Ge6SSeTe4 (P-3m1) | MACE-MPA-0 (machine-learned potential) | lowest zone-centre optic mode frequency (negative when imaginary) -85.83 cm⁻¹
tetragonal FeCoNi2 (I4/mmm, #139), under biaxial strain of -1.2% in the (001) plane | DFT (PBEsol) | volume 10.4 Å³ per atom
33R-SiC (R3m, #160), under 12 GPa | PET-OMAD-S (machine-learned potential) | volume 9.8 Å³ per atom; vs measured: SiC (P3m1) at ambient pressure: volume = 10.34 Å³/atom (diffraction)
Na3LaCl6 (R3) | PET-OMat-S (machine-learned potential) (remark: without LO-TO splitting) | highest phonon wavenumber at q = 0 (without LO–TO splitting) 239 cm⁻¹
trigonal Pb3SnCd2Te6 (P-3m1, #164) | DFT (PBEsol) | ΔHf -0.32 eV per atom
triclinic C18H12N2O2 (P-1, #2) | HSE06+D3(BJ) | volume 9.6 Å³ per atom; vs measured: volume = 9.83 Å³/atom (diffraction)
rhombohedral In2B2N3As (R3m, #160) | hybrid DFT (HSE06) (remark: doubtful: it includes the strain energy of another functional's geometry) | ΔHf 0.09 eV per atom
C40 CrSi2 (P6222), +1.5% biaxial strain in the (0001) plane | WC | strain energy per atom 6.604 meV atom⁻¹ | mean in-plane stress (negative in compression) 6.019 GPa
orthorhombic SrPb3Ti4O12 (Amm2, #38) | MACE-MPA-0+D3(BJ) (machine-learned potential) | lowest zone-centre optic mode frequency (negative when imaginary) 50.07 cm⁻¹
trigonal SnTiMoS6 (P3m1, #156) | rVV10 | DOS near EF (about ±0.2 eV) 0.265 states/eV per atom
trigonal Pr2O2Se (P-3m1, #164) | HSEsol | largest local spin magnetic moment μ_spin 1.900 μB
cubic MnFeRhGe (F-43m, #216), under biaxial strain of -1.6% in the (111) plane | DFT (r2SCAN) | mean in-plane stress (negative in compression) -6.578 GPa
Sc3RuCo2Ga3 (P-62m) | DFT (LDA) (remark: doubtful) | largest local spin magnetic moment μ_spin 0.000 μB
Nb4WSe10 (R3m) | SG4 (remark: doubtful: it includes the strain energy of another functional's geometry) | ΔHf -0.83 eV per atom
monoclinic ZrPtS4 (P2/m, #10), under biaxial strain of +2% in the (100) plane | DFT (LDA) | theoretical bandgap 0.50 eV
VAu3 (Pm-3m), on the lattice of VRh3 | hybrid DFT (HSE06) | bulk modulus K 482 GPa
HfV4Mo (Cmmm) | DFT (PBEsol) | ΘD (elastic) 359.3 K
orthorhombic CrAg2 (Cmcm, #63) | SOGGA (remark: not the ground state) | DOS near EF (about ±0.2 eV) 0.561 states/eV per atom | spin polarization P close to the Fermi level 18.11 % | largest local spin magnetic moment μ_spin 3.695 μB
trigonal KNiRhCl6 (P-31c, #163) | DFT (LDA) | net magnetic moment μ 0.22 μB/atom
tetragonal Ag2Zn5Al (I4/mmm, #139), I4/mmm starting geometry | SevenNet-0 (machine-learned potential) | ΔHf -0.06 eV per atom
Sr4Hf3TiO11 (Pm) | DFT (PBEsol) | DOS near EF (about ±0.4 eV) 0.237 states/eV per atom
Mn4FePtPd4 (P4mm) | AM05 (remark: not the ground state) | DOS near EF (about ±0.2 eV) 0.517 states/eV per atom | spin polarization P close to the Fermi level -34.19 % | largest local spin magnetic moment μ_spin 3.909 μB
Al3BNP3 (Cm), -2% biaxial strain in the (010) plane | revM06 | theoretical bandgap 2.45 eV
cubic Sr2MnReO6 (Fm-3m, #225), under 4 GPa | DFT (PBEsol) (remark: doubtful) | volume 11.5 Å³ per atom
Zr6SiAs2 (P-62m) | r2SCAN+D3(BJ)+SOC | ΔHf -1.03 eV per atom
triclinic C8H9NOS (P-1, #2), under 3 GPa | r2SCAN+D3(BJ) | volume 8.3 Å³ per atom; vs measured: C8H9NOS (P-1) at ambient pressure: volume = 10.35 Å³/atom (223 K, diffraction)
tetragonal CeNiSi (I41md, #109) | MACE-MPA-0 (machine-learned potential) | bulk modulus K 98 GPa
CdZnSnO4 (Pmma), -3% uniaxial strain along [001] | MACE-MPA-0 (machine-learned potential) | strain energy per atom 3.909 meV atom⁻¹ | axial stress under uniaxial loading (tensile positive) -3.113 GPa
trigonal PbSb2O6 (P-31m, #162) | DFT (r2SCAN) | volume 14.7 Å³ per atom; vs measured: volume = 14.54 Å³/atom (diffraction)
TiSiC2 (P63mc) | DFT (LDA) | lowest zone-centre optic mode frequency (negative when imaginary) 106.5 cm⁻¹
Hf2NiCu3AlGa (P3m1), +1.5% biaxial strain in the (0001) plane | PET-OMat-S (machine-learned potential) | volume 15.3 Å³ per atom
monoclinic Hf4Ni3Au (Pm, #6) | hybrid DFT (HSE06) | theoretical bandgap 0.00 eV